DFT results

Compound  Space group  Case  Method  Remark  Result  experiment
Fe2CoPt  I4/mmm  -  PET-OMat-S (machine-learned potential)  -  ΔHf -0.10 eV atom⁻¹  -
CuAuS2F2  P2/m  1 + 1 superlattice  HSE06+D3(BJ)  -  V/N 16.4 Å³/atom  -
TiMnV4Mo2  Pmmn  2 + 2 superlattice  DFT-r2SCAN  -  average distance from Mn to its 14 nearest neighbors 2.756 Å  -
LiIn2AsS2  I-4m2  -  DFT-HSE06  -  median optical transition energy 5.708 eV  -
ordered ZnSe0.25Te0.75  R3m  -  DFT-PBEsol  -  E_onset (α = 10 μm⁻¹) 2.362 eV; R at 589 nm 31.41 %; 589 nm refractive index 3.531; k at 589 nm 0.250; 193 nm refractive index 1.444; k at 193 nm 2.475  -
Zr4Ag  I4/mmm  -  HSEsol  -  V/N 21.4 Å³/atom  -
ZnIn2GeP4  I-42m  -  CAM-B3LYP  -  theoretical energy gap 4.09 eV  -
HfTiGe  P4/nmm  -  DFT-PBEsol  -  electronic DOS in a window of about ±0.4 eV centered on the Fermi energy 0.764 states/eV per atom  -
Rb2CuAuC4  P4/mmm  (2+2) SL  DFT-r2SCAN  doubtful: differences from other cells or methods may come from unequal k-meshes, smearings or other settings  R at 589 nm 17.79 %; 589 nm refractive index 2.458; k at 589 nm 0.012  -
Pd2Ga3  P-3m1  -  DFT-r2SCAN  -  theoretical energy gap 0.00 eV  -
ordered Zr0.5Ti0.5Te2  P2/m  -  HSE06+D3(BJ)  doubtful: it includes the strain energy of another functional's geometry  ΔHf -0.90 eV atom⁻¹  -
KErO2  R-3m  -  DFT-PBEsol  doubtful  electronic DOS in a window of about ±0.4 eV centered on the Fermi energy 1.200 states/eV per atom  -
ordered GdNiSn0.5Ge0.5  P-6m2  (1+1) SL  DFT-PBEsol  -  V/N 19.2 Å³/atom  -
ordered TlAlPSb0.5As0.5  Pmm2  (1+1) SL  PET-OMat-S+D3(BJ) (machine-learned potential)  -  ΔHf 0.00 eV atom⁻¹  -
Cs2PdBiSb  C2/m  (2+2) SL  DFT-r2SCAN  -  average electron effective mass 0.31 m_e  -
NaRhSe2  R-3m  -  M06-SX  -  theoretical energy gap 1.93 eV  -
ordered ZnS0.25Se0.25Te0.5  I-4  -  Stillinger-Weber (force field)  -  bulk modulus B 83 GPa  -
BaSrCaMg  P4mm  (1+1) SL  MACE-MPA-0 (machine-learned potential)  -  C44 15.72 GPa; maximum zone-centre vibrational frequency of the computational cell 150.6 cm-1; Poisson's ratio (Voigt–Reuss–Hill average) 0.248; longitudinal wave velocity of the polycrystalline aggregate 3.291 km s⁻¹; speed of sound (shear waves, polycrystal) 1.905 km s⁻¹; Debye temperature from elastic wave velocities 177.6 K  -
Zr2WGe2  P4/mbm  -  PET-MAD-S 1.6 (machine-learned potential)  -  C44 103.0 GPa; maximum zone-centre vibrational frequency of the computational cell 280.4 cm-1; Poisson's ratio (Voigt–Reuss–Hill average) 0.216; longitudinal wave velocity of the polycrystalline aggregate 5.350 km s⁻¹; speed of sound (shear waves, polycrystal) 3.219 km s⁻¹; Debye temperature from elastic wave velocities 406.5 K  -
Pb3SnO  Pm-3m  -  DFT-PBEsol  -  electronic DOS in a window of about ±0.4 eV centered on the Fermi energy 0.320 states/eV per atom; maximum zone-centre vibrational frequency of the computational cell 94.77 cm-1  -
RuO2  P42/mnm  -  WC  -  C33 566.6 GPa; C44 114.5 GPa; Poisson's ratio (Voigt–Reuss–Hill average) 0.354  -
YPtGe2  Cmcm  -  DFT-PBEsol  -  ΔHf -0.87 eV atom⁻¹  -
Sc6BC  P2/m  (1+1) SL  PET-OMat-S (machine-learned potential)  -  ΔHf -0.15 eV atom⁻¹  -
CoNiPt2  Pmmm  (1+1) SL  PBEsol+DMFT  -  largest persistent d-electron local moment in the paramagnet 1.221 Bohr magnetons; largest instantaneous d-electron local moment 1.766 Bohr magnetons; quasiparticle mass enhancement 1/Z 2.298  -
Sc2Co3Ir3B4  P6/mmm  (1+1) SL  PBEsol+DMFT  -  largest persistent d-electron local moment in the paramagnet 0.272 Bohr magnetons; largest instantaneous d-electron local moment 1.421 Bohr magnetons; quasiparticle mass enhancement 1/Z 1.316  -
FeRuNi2Au4  P4mm  (2+2) SL  PET-OMat-S (machine-learned potential)  -  V/N 14.9 Å³/atom  -
scheelite HfGeO4  -  -  DFT-r2SCAN  -  V/N 10.3 Å³/atom  volume 10.34 Å³/atom (diffraction)
La2MgPb  Fm-3m  -  AM05  doubtful: the average over energy may be far from the value at the Fermi level itself, and can even change the other way  electronic DOS in a window of about ±0.4 eV centered on the Fermi energy 0.887 states/eV per atom  -
Sc2HfIn  P4/mmm  -  DFT-PBEsol  -  electronic DOS in a window of about ±0.4 eV centered on the Fermi energy 0.969 states/eV per atom  -
ZrVPt4Ga2  P-6m2  (1+1) SL  DFT-r2SCAN  -  V/N 16.3 Å³/atom  -
AgCu  Cmmm  -  DFT-r2SCAN  doubtful: it includes the strain energy of another functional's geometry  ΔHf 0.09 eV atom⁻¹  -
Ca2LaScCu2Se6  Pm  1 + 1 superlattice  DFT-r2SCAN  -  ΔHf -1.68 eV atom⁻¹  -